DFT results

[PET-OMat-S (machine-learned potential)] Mo2WTa2 in Fmmm: formation energy = -0.1 eV per atom
[HSE06@PBE] Sn3HfS8 in P-3m1, 2D form, 2 layers: electron affinity = 5.5 eV
[GGA-PBE] Al2GeSiO7 in Cm, (010) slab, 11.8 Å film: ionization energy = 7.0 eV
[RPBE] WTiSi4 in Amm2, (010) slab, 6.7 Å film: work function = 4.5 eV
[rigid-ion Morse (force field)] ZnMgSiGeO6 in R3: shear modulus (Hill average) = 86.41 GPa, Young's modulus (Hill average) = 225.5 GPa, elastic constant C11 = 382.7 GPa, elastic constant C12 = 160.5 GPa, elastic constant C13 = 84.66 GPa, elastic constant C33 = 328.9 GPa
[LDA] VMoS4 in P-6m2: density of states within about 0.4 eV of the Fermi level = 0.402 states/eV per atom, largest spin moment on one atom = 0.000 μB
[HSE03] GaCuSSe in Cc, neutral S antisite on the Se site, under +0.75% of biaxial strain in the (001) plane ({001} on the underlying tetragonal axes), 32-atom cell: calculated widest gap near the Fermi level = 1.308 eV, calculated gap between filled and empty levels = 1.308 eV; vs experiment: undoped GaCuSSe (I-42d): band gap = 2.08 eV (experimental value quoted from Samanta)
[PET-OMat-S (machine-learned potential)] Ni4WTi in C2/m, (100) slab, 7.8 Å film: surface energy = 2.4 J/m²
[SCAN] Ge2SSe in P21/m: hole mass (harmonic mean over directions) = 0.458 m_e
[r²SCAN] Sn2HfS6, 2D form: electron affinity = 5.8 eV
[GGA-PBEsol] InGaPSb in P3m1: formation energy = 0.0 eV per atom
[revPBE] NiSi2 (nickel disilicide) in Fm-3m, (110) slab, 5.8 Å film: work function = 4.8 eV; vs experiment: NiSi2 (Fm-3m): work function = 5.03 eV